| formula | symmetry | case | theory | result | measured |
|---|---|---|---|---|---|
| CsTaSe3 | P63mc | - | DFT-r2SCAN | calculated band gap 0.26 eV | - |
| BaCuScS3 | Cmcm | - | DFT-r2SCAN | E_form -1.90 eV/atom | - |
| Rb5Au3O2 | Pbam | - | r²SCAN+rVV10 | total magnetic moment per atom 0.00 μB per atom | - |
| BiTeBr | P21/m | - | DFT-HSE06 | calculated band gap 1.53 eV | BiTeBr (CdI2 type, P3m1): band gap 0.6 eV (approximate value) |
| SrB4O7 | C2 | - | DFT-r2SCAN | D_calc 3.98 g cm⁻³; E_hull (compound itself excluded from the hull) 9 meV per atom; cohesive energy Ec 6.68 eV/atom | SrB4O7 (orthorhombic, Pmn21): density 4.01 g/cm³ (single crystal) |
| VCl4 | P21/c | - | r²SCAN+U | atomic volume 31.1 Å3/atom | - |
| SrZr2SnS6 | P21/m | - | DFT-r2SCAN | E_form -1.66 eV/atom | - |
| MnPd3Al2 | P-3m1 | - | DFT-r2SCAN | atomic volume 14.5 Å3/atom | - |
| Cs3GdI6 | R-3 | - | DFT-PBE | total magnetic moment per atom 0.70 μB per atom | - |
| KBOS | Cc | - | r²SCAN+rVV10 | total magnetic moment per atom 0.00 μB per atom | - |
| BiN | P4/nmm | - | r²SCAN+rVV10 | atomic volume 19.4 Å3/atom | - |
| BaMg2Sb2 | P-3m1 | - | DFT-r2SCAN | D_calc 4.39 g cm⁻³ | density 4.47 g/cm³ (Al2CaSi2 type, X-ray density) |
| ZnBe2N2 | I-4m2 | - | HSE06, on the structure from r²SCAN | HSE06 electronic dielectric constant 4.82 | - |
| SrLaC3 | I213 | - | DFT-r2SCAN | E_form -0.17 eV/atom | - |
| Co2S7 | P21/m | - | r²SCAN+rVV10 | total magnetic moment per atom 0.00 μB per atom | - |
| YAl(BO3)2 | R-3 | - | G0W0@r²SCAN, before the exciton | calculated QP gap Eg (G₀W₀, no e–h interaction) 8.81 eV | - |
| FeO | Immm | start: HSE06 | DFT (HSE06) | bandgap of the HSE06 calculation used as input to G0W0 2.02 eV | - |
| Li4Sn3Se5 | R-3m | - | HSEsol | atomic volume 22.1 Å3/atom | - |
| TlPH4I4 | I41/a | - | HSE06+D3 | atomic volume 27.9 Å3/atom | - |
| Sc2Pt2SnTe | I-42d | - | DFT-PBE | D_calc 9.11 g cm⁻³; E_hull (compound itself excluded from the hull) -25 meV per atom; cohesive energy Ec 5.25 eV/atom | - |
| MnRuGa2 | Fm-3m | - | DFT-r2SCAN | largest local moment 3.55 μB; magnetization 0.73 T; magnitude of the spin polarisation of the Fermi-level density of states 20 % | - |
| CsCl-type LaZn | - | - | DFT-r2SCAN | bulk elastic modulus 50 GPa | - |
| BiOI | Cmcm | - | r²SCAN+rVV10 | atomic volume 25.9 Å3/atom | BiOI (P4/nmm): volume 24.16 Å³/atom (diffraction) |
| LiLuPt2 | Fm-3m | - | DFT-PBE | E_form -0.92 eV/atom | - |